DFT results

Mg3Cr2O8 (space group C2221) by r2SCAN+U → other spins edge below the valence band top 1.94 eV, other spins edge above the conduction band bottom 1.18 eV
Rb3MnH8 (space group P63mc) by DFT (r2SCAN) → energy above hull 35 meV/atom, cohesive energy 2.18 eV/atom, density 2.81 g/cm³
YHfCu2 (space group P4/mmm) by DFT (r2SCAN) → mean Bader charge (Y) 1.50 e, mean Bader charge (Hf) 1.40 e, mean Bader charge (Cu) -1.45 e
ScCoSi2 (space group Cmcm) by DFT (r2SCAN) → wavelength (dip in reflectance) 560 nm, reflectance (dip in reflectance) 45 %
Tl2Zr3OF12 (space group R-3m) by DFT (r2SCAN) → shear modulus 33.5 GPa, Young's modulus 86.3 GPa, Poisson ratio 0.29, density 5.96 g/cm³, hydrostatic bulk modulus 61.6 GPa, universal anisotropy index 1.4
BiSbTe3 (space group R3m) by r2SCAN+rVV10 → mean Bader basin volume (Bi) 27.1 Å³, mean Bader basin volume (Sb) 25.9 Å³, mean Bader basin volume (Te) 38.9 Å³
MgMnS2 (space group R3m) by DFT (r2SCAN) → mean Bader charge (Mg) 1.68 e, mean Bader charge (Mn) 1.23 e, mean Bader charge (S) -1.45 e
CaY2F8 (space group Fmm2) by DFT (r2SCAN) → nearest neighbours (Ca–F) 2.17 Å, nearest neighbours (Y–F) 2.24 Å
Ti5Co6In (space group Cmmm) by r2SCAN+SOC → magnetic anisotropy constant 0.025 MJ/m³, magnetic anisotropy energy 0.0043 meV per magnetic atom, magnetic anisotropy field 0.18 T, magnetic hardness parameter 0.50, bound on the energy product 25 kJ/m³, spin magnetisation 0.36 T
CsTiSe2 (space group C2/c) by r2SCAN+rVV10 → hole mass (along c) 2.2 m_e
Co3Al (space group Cmcm) by DFT (r2SCAN) → nearest neighbours (Co–Al) 2.44 Å, nearest neighbours (Co–Co) 2.44 Å
SrSn3Br8 (space group R-3m) by r2SCAN+rVV10 → energy of formation -1.18 eV per atom
CuScTeO6 (space group P42nm) by DFT (r2SCAN) → quadrupole coupling size (Sc) 11.4 MHz, highest NQR line (Sc) 2.37 MHz, field gradient Vzz (Te) -3.45 ×10²¹ V/m², field gradient's asymmetry (Te) 0.50
Ge5Te4Se (space group I4/mmm) by r2SCAN+rVV10 → bulk modulus 54 GPa [measured: Ge5Te4Se (alloy, R3m): bulk modulus = 45 GPa (synchrotron powder XRD in a diamond anvil cell)]
Ti3PdZn2 (space group P4mm) by DFT (r2SCAN) → unscreened plasma energy of free electrons 2.60 eV, least unscreened plasma energy over polarisations 0.96 eV, lowest plasmon 14.26 eV, sunlight absorbed by an opaque piece 44 %, daylight through a 10 nm film 19 %, width of hyperbolic range 0.00 eV
C9H12Cl2N4 (space group P-1) by r2SCAN+rVV10 → elastic constant (C45) 1.4 GPa, elastic constant (C46) -1.5 GPa, elastic constant (C56) -1.3 GPa